{"compound": "monoclinic CN3Zr4", "space_group": "C2/m, monoclinic", "method": "DFT-r2SCAN", "density of states within about 0.2 eV of the Fermi level [states/eV per atom]": 0.280}
{"compound": "orthorhombic Au2La", "space_group": "Imma, orthorhombic", "method": "DFT-PBE", "lattice constant a [Å]": 4.727, "lattice constant b [Å]": 7.399, "lattice constant c [Å]": 8.402}
{"compound": "trigonal Li2MnN2", "space_group": "P-3m1, trigonal", "method": "DFT-PBEsol", "largest spin moment on one atom [μB]": 2.525}
{"compound": "orthorhombic magnesium orthostannate (Mg2SnO4)", "space_group": "Pbam, orthorhombic", "system": "(100) slab, 5.2 Å thick layer", "method": "DFT-HSE06", "electron affinity [eV]": 4.2}
{"compound": "orthorhombic MoTe4W", "space_group": "Pmn21, orthorhombic", "system": "2D sheet, 1-layer", "method": "r2SCAN+rVV10", "density of states within about 0.2 eV of the Fermi level [states/eV per atom]": 0.136}
{"compound": "hexagonal MoSe8W3", "space_group": "P-6m2, hexagonal", "system": "Cr on the W site (site 2 of 2), substitution level 1/9", "method": "rev-vdW-DF2", "remark": "doubtful", "lattice constant a [Å]": 3.297, "lattice constant c [Å]": 26.09, "mean distance from the doped site to its 6 nearest neighbours [Å]": 2.463, "change in volume per atom [%]": -0.642}
{"compound": "monoclinic lead metavanadate (PbV2O6)", "space_group": "C2/m, monoclinic", "system": "2D sheet, 2-layer", "method": "rev-vdW-DF2", "ionization energy [eV]": 7.7}
{"compound": "cubic AlZr3 (111) surface", "space_group": "Pm-3m, cubic", "system": "5.1 Å thick layer", "method": "DFT-PBEsol", "work function [eV]": 4.0}
{"compound": "trigonal CdMgS2 (11-20) surface", "space_group": "P3m1, trigonal", "system": "8.1 Å thick layer", "method": "PBE+D3", "ionization energy [eV]": 6.3}
{"compound": "rhombohedral Cd3Hg2S5", "space_group": "R3m, rhombohedral", "system": "neutral S-on-Hg antisite (site 1 of 2), 30-atom simulation cell, with respect to the elemental phases", "method": "DFT-PBEsol", "formation energy [eV]": 2.2}
{"compound": "4H-zinc sulfide (11-20) surface", "system": "9.6 Å thick layer", "method": "HSE06@PBE", "computed band gap [eV]": 3.6, "expt.": "bulk ZnS (4H, P63mc): band gap 3.85 eV"}
{"compound": "cubic Fe3Mn", "space_group": "Pm-3m, cubic", "method": "PET-OMat-S (machine-learned potential)", "shear modulus (Hill average) [GPa]": 68.84, "Young's modulus (Hill average) [GPa]": 142.2, "highest zone-centre vibration of the computed cell [cm⁻¹]": 245.7, "energy of mixing from Fe and Mn in the Fm-3m structure [meV/atom]": -15.00, "Poisson's ratio (Hill average)": 0.033, "longitudinal speed of sound in a polycrystal [km/s]": 4.131}
{"compound": "orthorhombic AlAsGaSb", "space_group": "Pmm2, orthorhombic", "system": "Sn on the Ga site, substitution level 1/8", "method": "DFT-PBEsol", "computed gap between filled and empty levels [eV]": 0.000}
{"compound": "Sc3Ga2N5", "space_group": "C2/m", "method": "PET-OMat-S (machine-learned potential)", "volume [Å³/atom]": 11}
{"compound": "BaSrTi2O6", "space_group": "Fm-3m", "method": "DFT-PBEsol", "remark": "doubtful: the cell and its end members may not have kept one structure", "energy of mixing from SrTiO3 and BaTiO3 in the I4/mcm structure [meV/atom]": 8.127}
{"compound": "lithium iodide (LiI)", "system": "(110) slab, ≈10 Å thick, Li → Cu substitution at the outermost Li sites", "method": "DFT-PBEsol", "electron affinity [eV]": 4.2}
{"compound": "orthorhombic CoFe (100) surface", "space_group": "Cmmm, orthorhombic", "system": "4.2 Å thick layer", "method": "DFT-r2SCAN", "net magnetic moment [μB/atom]": 2.4}
{"compound": "monoclinic niobium diarsenide (NbAs2)", "space_group": "C2/m, monoclinic", "method": "SevenNet-0 (machine-learned potential)", "volume [Å³/atom]": 19, "expt.": "volume 18.01 Å³/atom (295 K, diffraction)"}
{"compound": "rhombohedral N2TiZr", "space_group": "R-3m, rhombohedral", "method": "DFT (LDA)", "formation energy [eV/atom]": -2.1}
{"compound": "ThCr2Si2-type As2BaRh2", "method": "DFT-PBEsol", "density of states within about 0.4 eV of the Fermi level [states/eV per atom]": 0.643}
{"compound": "rhombohedral perovskite AlBiO3 (11-20) surface", "system": "10.8 Å thick layer", "method": "SevenNet-0 (machine-learned potential)", "surface energy [J/m2]": 1.0}
{"compound": "cubic BaSnO3", "space_group": "Pm-3m", "method": "r2SCAN+D3(BJ)", "shear modulus (Hill average) [GPa]": 107.6, "Young's modulus (Hill average) [GPa]": 266.0, "elastic constant C11 [GPa]": 310.9, "elastic constant C12 [GPa]": 96.67, "elastic constant C44 [GPa]": 107.9, "Poisson's ratio (Hill average)": 0.236, "expt.": "shear modulus 99.9 GPa (cubic, ceramic), Young's modulus 244 GPa (ceramic, 298 K, 95% dense), Poisson's ratio 0.22 (cubic, ceramic, 298 K, about 95% dense, derived from measured E and G)"}
{"compound": "Cs2InBiBr5Cl", "space_group": "I4mm", "method": "DFT-PBE", "mean electron effective mass [m_e]": 0.20}
{"compound": "rhombohedral Cl2KNa (11-20) surface", "space_group": "R-3m, rhombohedral", "system": "6.4 Å thick layer", "method": "HSE06@PBE", "ionization energy [eV]": 6.8}
{"compound": "hexagonal HfReSi (10-10) surface", "space_group": "P-62m, hexagonal", "system": "6.0 Å thick layer", "method": "DFT-PBEsol", "surface energy [J/m2]": 3.1}
{"compound": "La-123 (La-123)", "system": "N on the O site (site 2 of 4), 14.3% N substitution", "method": "RPBE", "density of states within about 0.4 eV of the Fermi level [states/eV per atom]": 0.430}
{"compound": "alpha-quartz SiO2", "space_group": "P3221", "method": "PET-OMAD-S (machine-learned potential)", "volume [Å³/atom]": 13, "expt.": "volume 12.57 Å³/atom (diffraction)"}
{"compound": "monoclinic S2Se2SnTi", "space_group": "P2/m, monoclinic", "system": "2D sheet, 2-layer", "method": "DFT (LDA)", "density of states within about 0.2 eV of the Fermi level [states/eV per atom]": 0.192}
{"compound": "orthorhombic CN3Nb2Ti2", "space_group": "Cmmm, orthorhombic", "system": "neutral Ti vacancy, supercell of 32 atoms", "method": "DFT-PBEsol", "mean outward shift of the defect site's first shell of neighbours [Å]": 0.053, "largest shift of a host atom [Å]": 0.136}
{"compound": "tetragonal lithium thiophosphate (Li3PS4)", "space_group": "I-42m, tetragonal", "system": "(100) slab, 11.1 Å thick layer", "method": "PW91", "electron affinity [eV]": 3.1}
{"compound": "trigonal SeTeV", "space_group": "P-3m1, trigonal", "system": "2D sheet, 3-layer", "method": "DFT-r2SCAN", "remark": "doubtful", "work function [eV]": 5.4}
{"compound": "orthorhombic manganese phosphide (MnP)", "space_group": "Pnma, orthorhombic", "method": "DFT-PBEsol", "lattice constant a [Å]": 5.248, "lattice constant b [Å]": 2.900, "lattice constant c [Å]": 5.820, "density [g/cm³]": 6.443, "mean distance to the nearest neighbour [Å]": 2.238, "shortest distance between two atoms [Å]": 2.238, "expt.": "a = 5.26, b = 3.173, c = 5.916 Å (diffraction, on the paper's own axes), density 5.776 g/cm³ (X-ray)"}